* tetragonal WPtCu [I4mm, No. 107]: DFT (r2SCAN) (remark: doubtful) Drude ħω_p (c-axis component) 4.103 eV
* orthorhombic Ca2MgPAs [Cmc21, No. 36]: DFT (r2SCAN) low-frequency dielectric constant 14.5
* triclinic CuHg2AlTeS3 [P1, No. 1]: MACE-MPA-0 (machine-learned potential) (remark: without LO-TO splitting) top zone-centre optical mode 375 cm⁻¹
* tetragonal RuAl2 [I4/mmm, No. 139], uniaxially strained by +2.25% along [001]: AM05+SOC (remark: without LO-TO splitting) top zone-centre optical mode 440 cm⁻¹
* monoclinic KC2N2Br [C2/m, No. 12]: TASK (remark: doubtful) direction-averaged hole mass mh (harmonic mean) 2.683 m0
* hexagonal W2RuN [P-6m2, No. 187]: hybrid DFT (HSE06) ΘD (elastic) 451.9 K
* triclinic Li6Br2I3Cl [P1, No. 1]: DFT (r2SCAN) relative permittivity εr (electronic contribution, averaged over directions) 2.855, static refractive index n(0) averaged over directions 1.690
* cubic MgRbCl3 [Pm-3m, No. 221]: vdW-DF-cx volume per atom 25.3 Å³ per atom [experiment: MgRbCl3 (P63/mmc): volume = 25.54 Å³/atom (diffraction)]
* tetragonal Sn5Ge4Si [I-4, No. 82]: GAM formation energy 0.07 eV per atom
* tetragonal K2NaLuF6 [I4/m, No. 87], constrained to the Rb2NaLuF6 lattice: DFT (r2SCAN) lowest ω_opt(Γ) (< 0 if imaginary) -50.60 cm⁻¹, relative permittivity εr (electronic contribution, averaged over directions) 1.959, static refractive index n(0) averaged over directions 1.400, optical anisotropy Δn (ne − no) 0.004
* hexagonal HfB2: DFT (PBEsol) (ρλ)_c 23.23 10⁻¹⁶ Ω m²
* trigonal CrZrAs2 [P-3m1, No. 164]: DFT (PBEsol) elastic tensor component C33 203.7 GPa, elastic tensor component C44 121.7 GPa, Γ-point frequency of the computational cell's topmost phonon branch 270.1 cm⁻¹, largest local magnetic moment (spin contribution) 2.583 μB, Poisson's ratio (Voigt–Reuss–Hill average) 0.257, longitudinal wave velocity of the polycrystalline aggregate 5.612 km/s